DFT results

DFT (r2SCAN) run on Ta4V5B8 (I4/m) finished: bulk modulus = 277 GPa
r2SCAN+U run on ZnMn2(PO4)2·H2O (P21/c) finished: bulk modulus = 82 GPa
DFT (r2SCAN) run on ZrTi2NbMoN5 (R3m) finished: bulk modulus = 296 GPa
DFT (r2SCAN) run on Cs2PtI4Cl2 (C2/m) finished: bulk modulus = 10 GPa
r2SCAN+U run on Cs4Mn3(AsF6)F9 (P21/m) finished: bulk modulus = 26 GPa
r2SCAN+U run on SrLaFeMoO6 (P21) finished: bulk modulus = 145 GPa
DFT (r2SCAN) run on NaCa6Mn7Te14 (R-3) finished: bulk modulus = 46 GPa
DFT (r2SCAN) run on CuScSiS4 (I-4) finished: bulk modulus = 45 GPa
DFT (r2SCAN) run on PaNiSn (F-43m) finished: bulk modulus = 114 GPa
r2SCAN+D4 run on TiAg2 (P-3m1) finished: bulk modulus = 109 GPa
r2SCAN+U run on Cu5FeO4 (P-1) finished: bulk modulus = 67 GPa
DFT (r2SCAN) run on Sr3Ti4Si16N28 (P-43m) finished: bulk modulus = 212 GPa
DFT (r2SCAN) run on Ni2B (P6222) finished: bulk modulus = 280 GPa [lab value: Ni2B (I4/mcm): bulk modulus 236.8 GPa (powder, high-pressure X-ray diffraction)]
r2SCAN+U run on BeAlVSiO6 (Pna21) finished: bulk modulus = 243 GPa
DFT (r2SCAN) run on CaCoSi (P4/nmm) finished: bulk modulus = 65 GPa
r2SCAN+rVV10 run on ordered Hg0.5Cd0.5Ge0.5Si0.5P2 (I-4) finished: bulk modulus = 82 GPa
r2SCAN+rVV10 run on ZrSe3 (P21/m) finished: bulk modulus = 38 GPa
r2SCAN+U run on MnCr2O6 (P42/mnm) finished: bulk modulus = 245 GPa
r2SCAN+D4 run on As2Se3 (Pnma) finished: bulk modulus = 23 GPa [lab value: As2Se3 (amorphous): bulk modulus 14 GPa (adiabatic)]
r2SCAN+U run on CsVF3 (R-3m) finished: bulk modulus = 55 GPa
r2SCAN+rVV10 run on Hf2Ni3Cu4Cd2Zn (Cmc21) finished: bulk modulus = 160 GPa
DFT (r2SCAN) run on Al5B3C6 (Cm) finished: bulk modulus = 121 GPa
r2SCAN+U run on Fe2O3 (Pmma) finished: bulk modulus = 142 GPa [lab value: Fe2O3 (hematite, R-3c): bulk modulus 207 GPa]
DFT (r2SCAN) run on NbFeGe (Pnma) finished: bulk modulus = 174 GPa